Computed values

SG4 run on Nb3 V4 (R-3m, no. 166) finished: volume = 15.0 Å³ per atom
PET-OMAD-S (machine-learned potential) run on Hg1 Pb2 S4 Sn1 (R-3m, no. 166) finished: volume = 23.7 Å³ per atom
PET-OMat-S (machine-learned potential) run on stannite Cu2ZnSiS4 (I-42m), -1.6% biaxial strain in the (110) plane finished: volume = 18.0 Å³ per atom; vs experimental value: unstrained Cu2ZnSiS4 (Pmn21): volume = 18.26 Å³/atom (296 K, diffraction)
r2SCAN run on Hf3 Mg1 N4 (I4/mmm, no. 139), +2.25% uniaxial strain parallel to [001] finished: volume = 11.3 Å³ per atom